First-principles data

Formula; Space group; Theory; Result; measured
Li₂B₂S₅; #15; r2SCAN+rVV10; average volume per atom 15.2 A^3/atom; Li2B2S5 (Cmcm): volume 19.45 Å³/atom (diffraction)
cadmium thioindate (0001) surface; #164; r2SCAN+rVV10; surface energy σ 0.14 J/m^2; -
LaCo₂Ge₂ (116) surface; #139; r2SCAN; surface energy σ 1.26 J/m^2; -
La2GeAs; Cmcm; r2SCAN; intrinsic (phonon-limited) resistivity along the easy transport direction at 300 K 62.15 micro-ohm cm; -